{"formula": "cubic perovskite KCoF3", "xc": "optB86b-vdW", "volume [A^3/atom]": 13.4, "lab value": "volume 13.49 Å³/atom (diffraction)"}
{"formula": "A15 Cr3Si", "xc": "optB88-vdW", "volume [A^3/atom]": 11.5, "lab value": "volume 11.81 Å³/atom (diffraction)"}
{"formula": "ferroselite (FeSe2)", "xc": "optB88-vdW", "volume [A^3/atom]": 16.9, "lab value": "volume 16.61 Å³/atom (diffraction)"}
{"formula": "orthorhombic BiO(IO3)", "sg": "Pca21", "xc": "optB86b-vdW", "volume [A^3/atom]": 14.9, "lab value": "volume 14.96 Å³/atom (296 K, diffraction)"}
{"formula": "L12 LuPt3", "sg": "Pm-3m", "xc": "HSE", "volume [A^3/atom]": 16.6, "lab value": "volume 16.33 Å³/atom (diffraction)"}
{"formula": "NbNi3", "sg": "Pmmn", "xc": "RPBE", "volume [A^3/atom]": 12.7, "lab value": "volume 12.32 Å³/atom (diffraction)"}
{"formula": "B1 SrSe", "xc": "RPBE", "volume [A^3/atom]": 32.5, "lab value": "volume 30.23 Å³/atom (diffraction)"}
{"formula": "monoclinic KYbSiS4", "sg": "P21", "xc": "vdW-DF-cx", "volume [A^3/atom]": 23.8, "lab value": "volume 24.10 Å³/atom (298 K, diffraction)"}
{"formula": "rhombohedral KBO2", "sg": "R-3c", "xc": "revTPSS", "volume [A^3/atom]": 14.7, "lab value": "volume 14.37 Å³/atom (diffraction)"}
{"formula": "alpha-Mg3Sb2", "xc": "LAK", "volume [A^3/atom]": 26.9, "lab value": "volume 26.18 Å³/atom (diffraction)"}
{"formula": "orthorhombic LaAu", "sg": "Pnma", "xc": "B3LYP", "volume [A^3/atom]": 29.2}
{"formula": "tetragonal ThOTe", "sg": "P4/nmm", "xc": "GGA-PBEsol", "volume [A^3/atom]": 21.1, "lab value": "volume 21.47 Å³/atom (diffraction)"}
{"formula": "orthorhombic Re3B", "sg": "Cmcm", "xc": "GGA-PBEsol", "volume [A^3/atom]": 12.2, "lab value": "volume 12.21 Å³/atom (diffraction)"}
{"formula": "tetragonal Na3PS4", "sg": "P-421c", "xc": "r2SCAN+D3", "volume [A^3/atom]": 20.6, "lab value": "volume 21.44 Å³/atom (300 K, diffraction)"}
{"formula": "tetragonal TlS", "sg": "I4/mcm", "xc": "OFR2", "volume [A^3/atom]": 25.7, "lab value": "volume 25.76 Å³/atom (diffraction)"}
{"formula": "L21 Ru2TiSi", "xc": "PBE0", "volume [A^3/atom]": 13.1}
{"formula": "LiBH4", "sg": "Pnma", "xc": "MS2", "volume [A^3/atom]": 8.4}
{"formula": "Sr-åkermanite (Sr2MgSi2O7)", "xc": "optB86b-vdW", "volume [A^3/atom]": 13.9, "lab value": "volume 13.81 Å³/atom (293 K, diffraction)"}
{"formula": "BaV6O11", "sg": "P63/mmc", "xc": "revPBE", "volume [A^3/atom]": 11.1}
{"formula": "hexagonal PbTaSe2", "sg": "P-6m2", "xc": "vdW-DF2", "volume [A^3/atom]": 27.4, "lab value": "volume 23.96 Å³/atom (diffraction)"}
{"formula": "LaOs2", "sg": "P63/mmc", "xc": "r2SCAN+rVV10", "volume [A^3/atom]": 19.0, "lab value": "LaOs2 (Fd-3m): volume 19.29 Å³/atom (diffraction)"}
{"formula": "orthorhombic BaMnF4", "sg": "Cmc21", "xc": "r²SCAN", "volume [A^3/atom]": 15.8, "lab value": "volume 15.93 Å³/atom (255 K, diffraction)"}
{"formula": "monoclinic Sr2YNbO6", "sg": "P21/c", "xc": "PBE0", "volume [A^3/atom]": 14.0, "lab value": "volume 14.05 Å³/atom (293 K, diffraction)"}
{"formula": "hexagonal Nd3Ni13B2", "sg": "P6/mmm", "xc": "GGA-PBEsol", "volume [A^3/atom]": 12.8, "lab value": "volume 13.14 Å³/atom (diffraction)"}